First-principles data

- 4H-silver: DFT (r2SCAN) average volume per atom 17.3 Å³/atom; vs observed: volume = 18.04 Å³/atom (diffraction)
- DyLaRu$_{6}$C$_{4}$ in #191, +3.6% (11$\bar{2}$0) biaxial strain, out-of-plane dimension fixed: DFT (PBE) (remark: doubtful) elastic strain energy 61.95 meV/atom
- AlPb$_{2}$TaO$_{6}$ in #25: DFT (r2SCAN) ΔE$_{f}$ -2.42 eV atom⁻¹
- ZrNbCN in P4/mmm, P4/mmm order with 67% unlike pairs: PET-OMAD-S (machine-learned potential) energy difference ΔE with respect to the P4mm arrangement having 17% dissimilar-atom pairs 35.29 meV/atom